crystal  symmetry  case  functional  remark  mean atomic volume [A^3/atom]  experiment
Mg-Sc-Ir compound MgSc₂Ir  Fm3̄m  -  DFT-PBEsol  -  18.1  -
ZrGe₂ (zirconium digermanide)  P2₁/m  -  DFT-PBEsol  -  17.8  ZrGe2 (Cmcm): volume 17.78 Å³/atom (diffraction)
NbV5In2  I4/mmm  -  DFT-HSE06  -  15.6  -
zinc-blende InSb  F-43m  -  PET-OMAD-S+D3(BJ) (machine-learned potential)  -  33.3  volume 34.12 Å³/atom (diffraction)
YZrP2  P4/mmm  -  DFT (LDA)  -  19.2  -
Ag₂AsAuSe₄  I4̄  -  SevenNet-0 (machine-learned potential)  -  26.8  -
LaLuS3  Pnma  -  DFT-PBEsol  -  23.4  -
TaPd  P4/nmm  +3% biaxial strain in the (001) plane  r²SCAN+rVV10  -  16.8  -
AsP₃Te₆  Cm  -  r²SCAN+D3(BJ)  -  27.7  -
Mg₅ZnSe₆ (magnesium zinc selenide)  Cm  -  DFT-HSE06  -  25.8  -
KNaBa2Br6  R3  -1.5% biaxial strain in the (0001) plane  r²SCAN+SOC  -  39.1  -
Ni₂GeO₄ (nickel orthogermanate)  Fd3̄m  +1% biaxial strain parallel to (001)  DFT-PBEsol  -  9.9  -
Cs₃O₂S₂Ta  Imm2  -  DFT-PBEsol  -  35.7  -
Hf3S2SeTe3  R3  -  r²SCAN+rVV10  -  27.1  -
K₂Li₂TiTe₄ (potassium lithium titanium telluride)  C222  -  r²SCAN+D3(BJ)+SOC  -  31.9  -
Sc2AlN3  Pmmn  -  DFT (LDA)  -  10.0  -
Rb₂LiYF₆ (rubidium lithium yttrium fluoride)  Fm3̄m  -  mBEEF  -  15.9  -
HfN₂OZr  I4mm  -  MACE-MPA-0 (machine-learned potential)  -  17.8  -
BN₆Sc₅  P2/m  -  DFT-r2SCAN  -  10.7  -
Ti-Zr-Pt compound TiZr₂Pt  Ama2  -  PET-OMAD-S (machine-learned potential)  -  18.2  -
Au5Sn  R32  -0.75% uniaxial strain along [0001]  DFT-r2SCAN  -  18.4  unstrained Au5Sn (R32): volume 17.88 Å³/atom (diffraction)
CGe₃Si₂  Imm2  -  DFT (LDA)  -  17.2  -
Hf₃VN₄ (hafnium vanadium nitride)  Pmmm  -  DFT-HSE06  -  11.2  -
chalcopyrite zinc silicon nitride  -  5 GPa  SevenNet-0 (machine-learned potential)  -  10.3  -
Ti-Mo-Pt-Al compound TiMoPtAl  Pmmm  -  EAM (force field)  doubtful: it relaxed to a cell whose proportions differ from the given one's by over 8%  16.2  -
Pb₇SnSe₈ (lead tin selenide)  P4/mmm  -  DFT-PBEsol  -  28.2  -
Ti3Zn2Ga  P4/mmm  +0.75% biaxial strain in the (001) plane  DFT-HSE06  -  15.5  -
BaSr2Ca2Mg  I-4m2  -  DFT-r2SCAN  -  47.1  -
Sc-Rh-Cu compound ScRhCu₂  P4/mmm  -  r²SCAN+rVV10  -  13.8  -
CsFH  C2/m  3 GPa  DFT-PBEsol  -  18.5  -
AlAsGa₅N₅  P3m1  -  DFT-r2SCAN  -  12.8  -
ZrS₂ (zirconium disulphide)  R3̄m  -1% biaxial strain parallel to (0001)  r²SCAN+D3(BJ)  -  22.6  -